{"formula": "NiGe", "sg": "F-43m", "xc": "DFT-HSE06", "computed band gap [eV]": 0.00}
{"formula": "AsCl3", "sg": "R-3", "case": "at 4 GPa", "xc": "HSE06+D3", "computed band gap [eV]": 4.36}
{"formula": "MnN2Se2", "sg": "C2/m", "case": "spins parallel", "xc": "DFT-HSE06", "computed band gap [eV]": 0.00}
{"formula": "Cu2Pt3", "sg": "R-3m", "xc": "DFT-PBEsol", "computed band gap [eV]": 0.00}
{"formula": "SnNiAu2", "sg": "P4/nmm", "xc": "DFT (LDA)", "computed band gap [eV]": 0.00}
{"formula": "C10H4N2S2", "sg": "P-1", "case": "-0.5% biaxial strain in the (010) plane", "xc": "DD-r2SCANH", "computed band gap [eV]": 3.67}
{"formula": "HfBaP2", "sg": "R-3m", "xc": "OFR2", "computed band gap [eV]": 0.00}
{"formula": "InPdTi6", "sg": "Pm-3", "case": "at 1.5 GPa", "xc": "DFT-HSE06", "computed band gap [eV]": 0.00}
{"formula": "MoW5Nb", "sg": "Fmm2", "case": "+2% biaxial strain in the (010) plane", "xc": "DFT-HSE06", "computed band gap [eV]": 0.00}
{"formula": "RuS2", "sg": "P-3m1", "observed": "RuS2 (Pa-3): band gap = 1.22 eV (single crystal, optical absorption)", "xc": "DFT (LDA)", "computed band gap [eV]": 0.00}
{"formula": "SnGe2SeTe2", "sg": "P-3m1", "case": "+3% biaxial strain in the (11-20) plane", "xc": "DFT-r2SCAN", "computed band gap [eV]": 0.00}
{"formula": "rutile VO2", "case": "+2.4% uniaxial strain along [110], other dimensions held", "observed": "unstrained VO2 (phase not stated): band gap = 0.6 eV (approximate value)", "xc": "vdW-DF-cx", "computed band gap [eV]": 0.00}
{"formula": "Zn2Sn3Te5", "sg": "R-3m", "case": "at 6 GPa", "xc": "DFT-HSE06", "computed band gap [eV]": 0.00}
{"formula": "Fe5Ge", "sg": "P4/mmm", "xc": "r2SCAN+rVV10", "computed band gap [eV]": 0.00}
{"formula": "K2NaAg3C6", "sg": "C2/m", "xc": "evGW@r2SCAN", "computed band gap [eV]": 4.30}
{"formula": "PbTi3O7", "sg": "P21/m", "case": "-1.5% uniaxial strain along [010]", "xc": "DFT (LDA)", "computed band gap [eV]": 1.96}